First-principles data

crystal, space group, case, functional, calculated min. direct gap [eV], observed
MgZnO2, Pmn21, -2% uniaxial strain along [010], HSE06@PBE, 3.567, "MgZnO2 (alloy, P63mc): band gap = 4.5 eV (film)"